Compound, Symmetry, System, Theory, Remark, Result, observed
Sc2ZnIn, Fm-3m, -, AM05, -, electronic density of states near the Fermi level (within about 0.2 eV) 0.793 states/eV per atom; average vF 2.625 10⁵ m/s, -
ordered Ge0.25Si0.75, P3m1, -, PBEsol, without LO-TO splitting, maximum zone-center phonon frequency (no LO-TO splitting) 491 1/cm, "Ge0.25Si0.75 (diamond-type random alloy, Fd-3m): highest zone-centre phonon = 502 cm⁻¹ (film, 300 K, Raman scattering)"
KMgPCl6, P312, "+3.6% biaxial strain in the (10-10) plane, other dimensions held", LDA, -, strain-induced change in total energy 9.220 meV atom⁻¹; mean in-plane stress σ∥ (positive = tensile) 1.460 GPa, -
AgCu2InS4, I-42m, -, PET-OMat-S (machine-learned potential), -, elastic tensor component C44 22.68 GPa; Hill-averaged Poisson ratio 0.395, -
Li5GaO4, P2/m, on the lattice of Li5InO4, DD-r2SCANH, -, calculated VBM–CBM gap 6.2 eV, -
HgMg3Se3Te, P3m1, -1.2% biaxial strain in the (11-20) plane, HSE06, -, volume 28 Å³ per atom, -
CdLaPt2Al2, P-3m1, -, r2SCAN, without LO-TO splitting, maximum zone-center phonon frequency (no LO-TO splitting) 304 1/cm, -
HfSi2GeO8, Cmm2, -, r2SCAN, -, "minimum optical phonon frequency ω_min at the Γ point (imaginary modes negative) 68.10 1/cm; orientationally averaged electronic relative permittivity εr,∞ 3.874; polarization-averaged long-wavelength refractive index 1.968", -
Sr2Rh3Zn, R-3m, -, r2SCAN+SOC, -, volume 19 Å³ per atom, -
RbVI3, P63/mmc, -, r2SCAN, not the ground state, maximum local spin moment 2.792 μB, "ordered moment = 1.4 μB (for V, extrapolated to 0 K)"
MgLaNi2Ge2, P-3m1, -, LDA, -, E_f -0.6 eV per atom, -
SeOF2, Pca21, at 4 GPa, r2SCAN0, -, calculated smallest valence-to-conduction band gap at the same k-point 6.085 eV, -